We ran DFT-r2SCAN on ZnLa<sub>3</sub>O<sub>5</sub>Cl in P4/nmm, #129 and found that its energy of formation is -3.17 eV per atom.
We ran DFT-r2SCAN on La3Rh4Si4 in I4/mmm and found that its energy of formation is -1.05 eV per atom.
We ran r²SCAN+rVV10 on K2TeCl6 in P21/c and found that its energy of formation is -1.52 eV per atom.
When Heusler AlHfNi<sub>2</sub> in Fm-3m, #225 is calculated with DFT-r2SCAN, the energy of formation is -0.64 eV per atom. When it is measured, the formation enthalpy is -232.8 kJ/mol (high-temperature direct synthesis calorimetry).